DFT results

WOSe (space group P6̄m2, #187), -4.5% uniaxial strain along [0001] / rev-vdW-DF2 / mean lateral strain ε_lat 0.335 %
CuAu-ordered CuInS2 (space group P-4m2), at 2 GPa / DFT (LDA) / volume 19.8 Å^3/atom; vs expt.: CuInS2 (I-42d) at ambient pressure: volume = 21.04 Å³/atom (diffraction)
HfTi₂C₃ (space group I4/mmm, #139) / DFT (r2SCAN) / average DOS within approximately ±0.2 eV of the Fermi level 0.123 states/eV per atom
Ruddlesden-Popper Ba₂SnO₄, +1.5% biaxial strain in the (001) plane / PET-OMat-S (machine-learned potential) / strain energy per atom 3.911 meV per atom / average in-plane normal stress (+ tensile, − compressive) 2.359 GPa
ordered Al₀.₅Ga₀.₅P₀.₅As₀.₅ (space group Pm, #6) / MACE-MPA-0 (machine-learned potential) / volume 22.1 Å^3/atom
Ti₃SiO₈ (space group P2/m, #10), -3.6% biaxial strain in the (001) plane, other dimensions held / HSE03 / calculated electronic band gap 2.99 eV
CoRuNi₂Si₄ (space group Pm, #6) / DFT (PBE) / density 6.470 g cm⁻³ / avg. NN distance rNN 2.320 Å / cell length a 5.422 Å / cell parameter along the b axis 3.032 Å / c-axis length 6.084 Å / lattice angle β of the conventional cell 90.06 °
ordered Zn₀.₅Hg₀.₅Se₀.₅Te₀.₅ (space group P3m1, #156) / B3LYP / calculated electronic band gap 0.82 eV
HfNb₃O₈ (space group Immm, #71), +1.2% biaxial strain in the (010) plane / DFT (r2SCAN) / average DOS within approximately ±0.4 eV of the Fermi level 0.432 states/eV per atom / strain energy per atom 5.569 meV per atom / average in-plane normal stress (+ tensile, − compressive) 6.330 GPa
AuFeOS (space group R3m, #160), +1.2% biaxial strain in the (0001) plane / rev-vdW-DF2 (remark: doubtful: the average over energy may be far from the value at the Fermi level itself, and can even change the other way) / average DOS within approximately ±0.2 eV of the Fermi level 0.425 states/eV per atom / average electron speed at the Fermi level 2.847 10⁵ m/s / spin polarisation near the Fermi level -28.29 %
ordered Hf₀.₅Zr₀.₅Si (space group Cmmm, #65) / DFT (r2SCAN) (remark: doubtful: it includes the strain energy of another functional's geometry) / E_f -0.50 eV per atom
Al₂ZrO₅ (space group Cmcm, #63) / DFT (r2SCAN) / maximum first-shell bond length around zirconium 2.275 Å